MACE-MPA-0 (machine-learned potential) run on Fe2PtPd (P4/mmm) finished: elastic constant C44 = 99.74 GPa, Poisson's ratio (Hill average) = 0.310, longitudinal speed of sound in a polycrystal = 4.833 km/s, transverse speed of sound in a polycrystal = 2.537 km/s, elastic Debye temperature = 349.9 K
SevenNet-l3i5 (machine-learned potential) run on Cu5As (R32) finished: elastic constant C44 = 24.67 GPa
EAM (force field) run on Bh-ordered CoPt finished: elastic constant C44 = 58.27 GPa
SevenNet-l3i5 (machine-learned potential) run on WRuGeSi3 (P4mm) finished: elastic constant C44 = 71.19 GPa
PET-MAD-S 1.6 (machine-learned potential) run on Ga2AlN3 (I-4m2) finished: elastic constant C44 = 169.7 GPa, Poisson's ratio (Hill average) = 0.249, Vickers hardness (empirical estimate) = 17.77 GPa, longitudinal speed of sound in a polycrystal = 8.221 km/s, transverse speed of sound in a polycrystal = 4.750 km/s, elastic Debye temperature = 704.6 K
EAM (force field) run on FeCo3PdNi3 (P-4m2) finished: elastic constant C44 = 96.78 GPa, Poisson's ratio (Hill average) = 0.337, longitudinal speed of sound in a polycrystal = 5.103 km/s, transverse speed of sound in a polycrystal = 2.530 km/s, elastic Debye temperature = 372.9 K
PBEsol run on Cr (Im-3m) finished: elastic constant C44 = 107.0 GPa, Poisson's ratio (Hill average) = 0.295, longitudinal speed of sound in a polycrystal = 7.738 km/s, transverse speed of sound in a polycrystal = 4.175 km/s, elastic Debye temperature = 620.6 K; vs experiment: C44 = 100 GPa (bcc, single crystal, 300 K, adiabatic), Poisson's ratio = 0.21 (isotropic), longitudinal speed of sound = 6850 m/s (A2 (bcc), 323 K), transverse speed of sound = 4.005 km/s (293 K), Debye temperature = 630 K (compiled low-temperature limit)
PET-MAD-S 1.6 (machine-learned potential) run on In2GaAl2Sb5 (R3m) finished: elastic constant C44 = 21.08 GPa
PET-OMat-S (machine-learned potential) run on RbAu4Al6 (P-6m2) finished: elastic constant C44 = 42.01 GPa, Poisson's ratio (Hill average) = 0.317, longitudinal speed of sound in a polycrystal = 3.926 km/s, transverse speed of sound in a polycrystal = 2.031 km/s, elastic Debye temperature = 252.8 K
PBE run on CsCl-type TiRu finished: elastic constant C44 = 87.70 GPa, Drude plasma energy (mean over directions) = 4.748 eV, resistivity times mean free path, ρλ (mean over directions) = 15.35 10⁻¹⁶ Ω m², Poisson's ratio (Hill average) = 0.283, longitudinal speed of sound in a polycrystal = 6.524 km/s, transverse speed of sound in a polycrystal = 3.587 km/s
PET-OMat-S (machine-learned potential) run on Ga4AlP2Bi3 (R3m) finished: elastic constant C44 = 23.14 GPa, Poisson's ratio (Hill average) = 0.272, longitudinal speed of sound in a polycrystal = 3.606 km/s, transverse speed of sound in a polycrystal = 2.019 km/s, elastic Debye temperature = 219.4 K
PET-OMAD-S (machine-learned potential) run on niobium carbide (P63/mmc), lattice fixed to that of NbN finished: elastic constant C44 = 128.7 GPa, Poisson's ratio (Hill average) = 0.292, longitudinal speed of sound in a polycrystal = 8.323 km/s, transverse speed of sound in a polycrystal = 4.512 km/s, elastic Debye temperature = 685.5 K; vs experiment: unstrained NbC (Fm-3m): Poisson's ratio = 0.22 (298 K); unstrained NbC (NaCl type, Fm-3m): Debye temperature = 740 K (from elastic constants)
PET-OMat-S (machine-learned potential) run on Ti3TaNb4Ru8 (P4mm) finished: elastic constant C44 = 75.96 GPa, Poisson's ratio (Hill average) = 0.342, longitudinal speed of sound in a polycrystal = 5.625 km/s, transverse speed of sound in a polycrystal = 2.759 km/s, elastic Debye temperature = 369.7 K
SevenNet-0 (machine-learned potential) run on Mn3Co2Al3 (P-6m2) finished: elastic constant C44 = 35.86 GPa
PET-OMat-S (machine-learned potential) run on LiIn2H6 (P321) finished: elastic constant C44 = 21.64 GPa, Poisson's ratio (Hill average) = 0.359, longitudinal speed of sound in a polycrystal = 3.361 km/s, transverse speed of sound in a polycrystal = 1.574 km/s, elastic Debye temperature = 230.5 K
MACE-MPA-0 (machine-learned potential) run on Ge2HfSnO6 (P4/m) finished: elastic constant C44 = 63.27 GPa, Poisson's ratio (Hill average) = 0.304, longitudinal speed of sound in a polycrystal = 6.039 km/s, transverse speed of sound in a polycrystal = 3.203 km/s, elastic Debye temperature = 454.9 K